Task: estimate the PET-OMat-S+D3(BJ) (machine-learned potential) result for Cd5HgS4Se2 [C2, No. 5].
Answer: vt (polycrystal) 1.685 km s⁻¹ and ΘD (elastic) 196.0 K

Q: What does DFT (r2SCAN) give for γ-copper(I) bromide (at 1.5 GPa)?
A: The cell volume per atom is 22.0 Å³ per atom.
In experiments on CuBr (F-43m) at ambient pressure, the volume is 23.09 Å³/atom (diffraction).

Q: What does BEEF-vdW give for Hf2SSe2Te [P3m1] (+0.75% uniaxial strain along [11-20])?
A: The cell volume per atom is 28.1 Å³ per atom.

Task: estimate the DFT (PBEsol) result for BaSr4O5 [C2/m, No. 12].
Answer: harmonic average of the effective mass of holes over crystal directions 1.386 m_0, Voigt–Reuss–Hill shear modulus 53.46 GPa, aggregate Young's modulus Y (VRH) 133.6 GPa, Poisson's ratio from the Hill-averaged bulk and shear moduli 0.250 and polycrystalline P-wave velocity 5.479 km s⁻¹

Task: estimate the HISS+SOC result for W3Nb [Ama2, No. 40] (remark: doubtful).
Answer: density of states within about 0.2 eV of the Fermi energy 0.577 states/eV per atom

Q: What does r²SCAN+rVV10 give for tin monoselenide [P3m1, No. 156] (biaxially strained by -1.2% in the (0001) plane)?
A: The wavenumber of the lowest-lying optical phonon at the Brillouin zone centre (negative if imaginary) is 148.5 cm^-1.

Q: What does DFT (PBEsol) give for Mg5HgSe4Te2 [P3m1, No. 156] (remark: without LO-TO splitting)?
A: The highest phonon wavenumber at q = 0 (without LO–TO splitting) is 314 cm^-1.

Q: What does vdW-DF3-opt1 give for BeZn5S3Te3 [P3m1]?
A: The E_form is -0.59 eV atom⁻¹.

Q: What does DFT (PBEsol) give for Hf2TiRu3Fe3Pb3 [Imm2, No. 44]?
A: The wavenumber of the lowest-lying optical phonon at the Brillouin zone centre (negative if imaginary) is 83.63 cm^-1.

Task: estimate the PET-OMat-S (machine-learned potential) result for Ba2As [Fm-3m, No. 225].
Answer: E_form -0.87 eV atom⁻¹

Q: What does DFT (PBEsol) give for YTlSe2 [P6_3/mmc, No. 194] (biaxially strained by -1% in the (0001) plane)?
A: The wavenumber of the lowest-lying optical phonon at the Brillouin zone centre (negative if imaginary) is 36.19 cm^-1, the one-third of the trace of the high-frequency dielectric tensor is 8.771, the orientationally averaged refractive index in the long-wavelength limit is 2.962 and the birefringence (ne − no) is 0.184.

Q: What does DFT (LDA) give for CdIn2Se2Te2 [C2, No. 5]?
A: The cell volume per atom is 30.1 Å³ per atom.

Task: estimate the DFT (r2SCAN) result for InMgF3 [Pm-3m, No. 221].
Answer: effective mass of electrons 0.40 m_0

Q: What does rSCAN give for IrCu2 [P-3m1, No. 164]?
A: The cell volume per atom is 12.7 Å³ per atom.

Q: What does hybrid DFT (HSE06) give for CdSnGeZnO4 [Pm, No. 6] (remark: doubtful: it includes the strain energy of another functional's geometry)?
A: The E_form is -1.15 eV atom⁻¹.

Q: What does LC-ωPBE give for Zn3Zr2TiN6 [P31m] (remark: doubtful: it includes the strain energy of another functional's geometry)?
A: The excess enthalpy over a mechanical mixture of P3m1 ZnZrN2 and P3m1 ZnTiN2 is 9.043 meV per atom.

Q: What does OFR2 give for GaBAsSb [Pmm2, No. 25]?
A: The cell volume per atom is 20.4 Å³ per atom.

Q: What does rVV10 give for Zr3S3SeTe2 [Cm, No. 8] (biaxially strained by -1.5% in the (001) plane)?
A: The strain energy is 4.890 meV per atom and the average in-plane normal stress (+ tensile, − compressive) is -1.982 GPa.

Task: estimate the DFT (r2SCAN) result for GaAl2SbP2 [Cm].
Answer: cell volume per atom 23.0 Å³ per atom

Q: What does DFT (PBEsol) give for Al6AsN5 [P31m, No. 157]?
A: The vt (polycrystal) is 5.117 km s⁻¹ and the ΘD (elastic) is 741.2 K.

Q: What does DFT (PBEsol) give for ScAgPtZn [F-43m]?
A: The cell volume per atom is 16.2 Å³ per atom.

Q: What does hybrid DFT (HSE06) give for B3As2Sb [P3m1, No. 156] (biaxially strained by -0.75% in the (10-10) plane)?
A: The calculated band-gap energy is 1.23 eV.

Q: What does DFT (PBEsol) give for CaFI [P4/nmm, No. 129] (remark: without LO-TO splitting)?
A: The highest phonon wavenumber at q = 0 (without LO–TO splitting) is 331 cm^-1.

Task: estimate the DFT (PBEsol) result for MgGaAsO [Pca2_1, No. 29].
Answer: E_form -1.27 eV atom⁻¹